DFT results

| compound | symmetry | theory | cell volume per atom [Å^3/atom] | experiment |
|---|---|---|---|---|
| ordered Cs₀.₅Li₀.₅F | P4/nmm | r2SCAN+rVV10 | 16.3 | Cs0.5Li0.5F (C2/c): volume 17.88 Å³/atom (diffraction) |
| KAg₂VS₄ | I4̄2m | r2SCAN | 23.4 | - |
| ordered Cd₀.₅Zn₀.₅Te | I4̄2d | r2SCAN | 31.7 | - |
| Pa₃HfS₄ | Pm3̄m | r2SCAN | 19.9 | - |